At the PBE level, CdI2-type palladium ditelluride shows a formation energy per atom of -0.33 eV/atom. As measured, it has a formation enthalpy of -75.75 kJ/mol (298.15 K, solution calorimetry).

At the PBE level, pyrite-type PtSb2 in Pa-3 shows a formation energy per atom of -0.47 eV/atom. In the lab, it shows a formation enthalpy of -161 kJ/mol (at 298 K, by direct synthesis calorimetry).

According to PBE0, calcium gadolinium oxoborate in Cm has a formation energy per atom of -3.09 eV/atom.

According to PBEsol, Ba3Sr2Ti5O15 in C2/m has a calculated min. direct gap of 1.94 eV. Experimentally, Ba0.6Sr0.4TiO3 (alloy, Pm-3m) has a smallest direct gap of 3.55 eV (film, optical transmission).

According to optB86b-vdW, clinopyroxene CaFeO6Si2 has a calculated min. direct gap of 0.26 eV.

At the LAK level, rock-salt neodymium(III) nitride shows a formation energy per atom of -1.48 eV/atom. In the lab, NdN (Fm-3m) shows a formation enthalpy of -73 kcal/mol (NaCl type).

At the PBE0 level, lutetium monosilicide in Cmcm shows a lattice constant a of 4.151 Å, a cell parameter along the b axis of 10.278 Å and a unit-cell parameter c of 3.758 Å. Measurements on LuSi (Cmcm) find a = 4.15, c = 3.75 Å (on the paper's own axes).

At the HSE06, corrected for spin-orbit coupling level, rubidium tetrachloroaurate(III) in C2/c shows a formation energy per atom of -1.03 eV/atom. Experiment gives RbAuCl4 (C2/c) a formation enthalpy of -614 kJ/mol (isoperibol solution calorimetry).

According to G₀W₀@r2SCAN+U with spin-orbit coupling, CrOCl in Pmmn (on the r2SCAN+U+rVV10 structure) has a calculated band gap of 3.38 eV. Experiment gives it a band gap of 3.2 eV.

According to BLYP, L10 HgPt has a formation energy per atom of 0.28 eV/atom.

At the HSE06 level, AuSi3Sr in I4mm shows an average volume per atom of 19.4 Å³/atom.

According to MS2, PbBrF in P4/nmm has a B_0 of 37 GPa.

According to HSE06, marcasite-type As2Os has an average volume per atom of 16.8 Å³/atom. When it is measured, the volume is 16.66 Å³/atom (298 K, diffraction).

According to LC-ωPBE, Na3WO4Cl in P4/nmm (on the r2SCAN structure) has a calculated band gap of 11.76 eV.

At the BLYP level, Tb3Fe5O12 in Ia-3d (remark: 4f moments left out) shows a net spin moment of 0.25 μB/atom. When it is measured, the saturation moment per atom is 0.91 μB (garnet).

At the PBEsol level, T′-Nd2CuO4 in I4/mmm shows a lattice constant a of 3.921 Å and a unit-cell parameter c of 12.179 Å. As measured, Nd2CuO4 (I4/mmm) has a = 3.941, c = 12.163 Å (Nd2CuO4 type (T')).